According to revTPSS, SrInBi (P63/mmc) (fixed SrAgBi cell) has a N(E) within ~0.2 eV of EF of 0.576 states/eV per atom.
At the r2SCAN level, Cu2TlSe2 (I4/mmm) shows a N(E) within ~0.2 eV of EF of 0.452 states/eV per atom.
According to PBEsol, CoAu2AgSn4 (P2/m) (+0.5% uniaxial deformation along [010]) has a N(E) within ~0.2 eV of EF of 0.539 states/eV per atom, a spin polarisation in the vicinity of the Fermi level of -5.27 %, a max. atomic spin moment ms of 0.312 μB, a strain energy per atom of 0.117 meV atom⁻¹ and a σ (uniaxial, tension positive) of 0.363 GPa.
According to r2SCAN, TiCu (R-3m) has a N(E) within ~0.2 eV of EF of 1.204 states/eV per atom and a ⟨vF⟩ of 3.381 10⁵ m/s.
At the RPBE level, LuIn2Ga (P4/mmm) (+1.6% uniaxial strain along [100], other dimensions held) shows a N(E) within ~0.2 eV of EF of 0.401 states/eV per atom, a ⟨vF⟩ of 7.760 10⁵ m/s and a σ (uniaxial, tension positive) of 1.518 GPa.
At the PBE level, orthorhombic nickel germanide shows a N(E) within ~0.2 eV of EF of 0.299 states/eV per atom.
At the PBE+D3(BJ) level, MoReS2Se2 (P-6m2) ((0001) plane strained biaxially by +1%, remaining dimensions unchanged) shows a N(E) within ~0.2 eV of EF of 0.440 states/eV per atom, a strain energy per atom of 2.028 meV atom⁻¹ and a mean in-plane stress σ∥ (positive = tensile) of 1.903 GPa.
At the PBEsol level, Ca2N (R-3m) shows a N(E) within ~0.2 eV of EF of 0.287 states/eV per atom, a ⟨vF⟩ of 4.791 10⁵ m/s, a Drude plasma energy ħω_p averaged over directions of 2.772 eV, an in-plane Drude plasma frequency of 3.324 eV, an intraband plasma frequency ωp (E ∥ c) of 0.976 eV and a ⟨ρλ⟩ (orientational average) of 31.09 10⁻¹⁶ Ω m². In the lab, it shows a plasma energy of 2.78 eV (Drude-Lorentz fit to reflectivity).
At the PBEsol level, CoRu (P21/m) (fixed CoFe cell) (remark: doubtful: a control may not isolate what it is meant to, or may not be quite as described) shows a N(E) within ~0.2 eV of EF of 1.038 states/eV per atom.
According to rev-vdW-DF2, MoAsI (P-6m2) has a N(E) within ~0.2 eV of EF of 0.961 states/eV per atom.
According to PBE, LaRh3Ga2 (P6/mmm) (remark: doubtful: the k-mesh, or the interpolation on it, may be too coarse) has a N(E) within ~0.2 eV of EF of 0.595 states/eV per atom.
At the PBEsol level, palladium (Pd) (Fm-3m) shows a N(E) within ~0.2 eV of EF of 2.148 states/eV per atom and a ⟨vF⟩ of 2.949 10⁵ m/s.
At the LDA level, GaGe2SbTe5 (P3m1) shows a N(E) within ~0.2 eV of EF of 0.297 states/eV per atom.
At the AM05 level, ZrN (P63/mmc) (+1.5% uniaxial strain along [11-20]) shows a N(E) within ~0.2 eV of EF of 0.253 states/eV per atom.
According to PBEsol, LaCd4 (I4/mmm) (shear strain of +1.8% between the [100] and [001] directions) has a N(E) within ~0.2 eV of EF of 0.737 states/eV per atom, a strain energy per atom of 0.664 meV atom⁻¹ and a τ of 0.502 GPa.
According to revTPSS, TaTiCN (R3m) has a N(E) within ~0.2 eV of EF of 0.321 states/eV per atom and a ⟨vF⟩ of 6.920 10⁵ m/s.
According to PBE+D2, Mn2SSe (P-6m2) (at 4 GPa) has a N(E) within ~0.2 eV of EF of 0.710 states/eV per atom, a ⟨vF⟩ of 3.090 10⁵ m/s, a spin polarisation in the vicinity of the Fermi level of -23.17 % and a max. atomic spin moment ms of 1.985 μB.
At the revPBE level, L12 ZrIr3 (Pm-3m) shows a N(E) within ~0.2 eV of EF of 0.720 states/eV per atom, a ⟨vF⟩ of 4.920 10⁵ m/s, an arithmetic mean of the Voigt and Reuss shear moduli of 148.5 GPa, a Young's modulus (Voigt–Reuss–Hill average) of 374.4 GPa, an elastic modulus C11 of 393.2 GPa and an elastic modulus C12 of 194.4 GPa.
According to RPBE, tungsten digermanide (WGe2) (I4/mmm) has a N(E) within ~0.2 eV of EF of 0.302 states/eV per atom and a ⟨vF⟩ of 4.526 10⁵ m/s.
According to PBE, ZnPbPSb (I212121) (remark: doubtful) has a N(E) within ~0.2 eV of EF of 0.161 states/eV per atom.
According to PBE, rock-salt indium nitride (Fm-3m) has a N(E) within ~0.2 eV of EF of 0.014 states/eV per atom.
At the PBE level, Y2BiO2 (I4/mmm) (+1.5% equibiaxial strain in (001)) (remark: doubtful) shows a N(E) within ~0.2 eV of EF of 0.127 states/eV per atom.
At the PBE level, WIrO6 (P4/mmm) shows a N(E) within ~0.2 eV of EF of 0.387 states/eV per atom.
According to optB88-vdW, rutile-type tungsten dioxide has a N(E) within ~0.2 eV of EF of 0.250 states/eV per atom.